DFT results

| formula | symmetry | system | theory | remark | result | measured |
|---|---|---|---|---|---|---|
| CdI₂ | R3m | 2D form, 2 layers | LDA | - | ionisation energy 6.45 eV | - |
| Ge₃SSeTe | P3m1 | neutral v_Se, 24-atom cell | GGA-PBEsol | - | calculated largest E_g near the Fermi energy 0.282 eV; calculated E_LUMO − E_HOMO 0.282 eV | - |
| SiO2 | C2 | neutral Si vacancy (site 1 of 3), 24-atom cell, Si-rich | GGA-PBE | doubtful: it includes the strain energy of another functional's geometry | defect formation enthalpy ΔH_f 14.98 eV | - |
| Th4O4SeS3 | I4mm | - | GGA-PBEsol | - | v_L (polycrystal) 5.047 km/s; transverse sound velocity v_t of the polycrystalline aggregate 2.728 km/s; θ_D from elastic constants 348.2 K | - |
| Pb₂CGe | R3m | - | PET-OMat-S (machine-learned potential) | - | shear modulus (VRH average) 16.09 GPa; Hill-averaged Young's modulus 43.10 GPa; second-order elastic constant C11 62.58 GPa; second-order elastic constant C12 32.55 GPa; second-order elastic constant C13 35.52 GPa; second-order elastic constant C33 72.20 GPa | - |
| MnTe | P63/mmc | (11-20) surface, 4.0 Å film | LDA | - | electron work function 4.35 eV | MnTe (P63mc): work function 4.2 eV (film, UPS) |
| (010) In₂Al₂N₃P surface | Cm | 8.8 Å film | r²SCAN | - | ionisation energy 5.48 eV | - |
| (010) InGa₂Al₃N₆ surface | Cm | 9.6 Å film | PET-OMat-S (machine-learned potential) | - | surface formation energy 1.89 J/m^2 | - |
| ZrHfN₂ | P4/mmm | neutral Hf_Zr, 32-atom cell | r²SCAN | - | density of electronic states g(E) within roughly 0.4 eV on either side of the Fermi level 0.290 states/eV per atom | - |
| InGa3Al4 | Pm | - | LDA | doubtful: it includes the strain energy of another functional's geometry | ΔH_f 0.09 eV per atom | - |
| AuCuSn₂ | P-6m2 | Bi_Sn (next to 6 Au), 1 in 16 | rev-vdW-DF2 | doubtful: it includes the strain energy of another functional's geometry | substitution energy E_sub 0.38 eV | - |
| rhombohedral NiS | - | - | GGA-PBEsol | - | density of electronic states g(E) within roughly 0.4 eV on either side of the Fermi level 0.502 states/eV per atom | - |
| Al3GaAs4 | Pm-3m | - | PET-OMAD-S (machine-learned potential) | - | bulk elastic modulus 83 GPa | - |
| GeSi2N4 | P21/m | (010) surface, 4.4 Å film | r²SCAN | doubtful: it includes the strain energy of another functional's geometry | surface formation energy 2.87 J/m^2 | - |
| WS₂ | P6₃/mmc | 2D form, 1 layer | LDA | - | calculated band-gap energy 1.86 eV | WS2 (2H monolayer, P63/mmc): optical gap 2.02 eV (monolayer, 300 K, photoluminescence) |
| InBPAs | P3m1 | - | revTPSS | - | density of electronic states g(E) within roughly 0.4 eV on either side of the Fermi level 0.089 states/eV per atom | - |
| (111) La₃Ga surface | Pm-3m | 5.7 Å film | GGA-PBE | - | density of electronic states g(E) within roughly 0.2 eV on either side of the Fermi level 1.299 states/eV per atom | - |
| (10-10) wurtzite CdTe surface | P6₃mc | 16.2 Å film | PET-OMat-S+D3(BJ) (machine-learned potential) | - | surface formation energy 0.33 J/m^2 | - |
| TiVN2 | P4/mmm | (110) surface, 10.3 Å film | GGA-PBEsol | - | surface formation energy 1.30 J/m^2 | - |
| cubic CsPbBr₃ | - | - | HSE06@PBE | - | calculated band-gap energy 2.14 eV | - |
| SnPtS₄ | P2/m | - | vdW-DF-cx | - | harmonic average of the effective mass of holes over crystal directions 0.438 mₑ | - |
| In₂AlSbAs₂ | P3m1 | neutral v_Sb, 24-atom cell | GGA-PBEsol | doubtful: the moment doesn't fit the electron count, so bands are partly filled on this k-mesh | calculated E_LUMO − E_HOMO 0.000 eV | - |
| (0001) beta-Si₃N₄ surface | - | 7.3 Å film | PBE+D3(BJ) | - | calculated band-gap energy 1.77 eV | bulk Si3N4 (amorphous): band gap 5.0 eV (approximate value) |
| Sc₃Cd | P6₃/mmc | - | GGA-PBE | - | V/N 23.1 Å^3/atom | - |
| TiGeSi | P2/c | (001) surface, 4.3 Å film | GGA-PBEsol | - | mean nearest-neighbor separation 2.510 angstrom; slab thickness between the outermost nuclei 2.582 angstrom; closest atom–atom distance 2.422 angstrom | - |
| t-HfO₂ | - | - | GGA-PBEsol | - | cell parameter a 3.552 angstrom; c lattice constant 5.129 angstrom | - |
| (010) CuAl₂ surface | Cmmm | 11.6 Å film | PW91 | doubtful: it includes the strain energy of another functional's geometry | surface formation energy 1.01 J/m^2 | - |
| Se | P3₁21 | neutral v_Se, 27-atom cell, from the pure elements | LDA | doubtful: it includes the strain energy of another functional's geometry | defect formation enthalpy ΔH_f 1.44 eV | - |
| (11-20) YAlO₃ surface | R-3c | 10.5 Å film | WC | - | electron affinity (EA) 2.32 eV | - |
| TiHfCN | P4/mmm | (110) surface, 4.5 Å film | r²SCAN | - | electron work function 2.63 eV | - |
| L10 PtPd | P4/mmm | Pb_Pt, under -0.5% of biaxial strain in the (001) plane, 25% Pb | SCAN | doubtful | density of electronic states g(E) within roughly 0.4 eV on either side of the Fermi level 0.903 states/eV per atom | - |
| CsTlMg₂Cl₆ | P-6m2 | - | LDA | doubtful: it includes the strain energy of another functional's geometry | ΔH_f -1.89 eV per atom | - |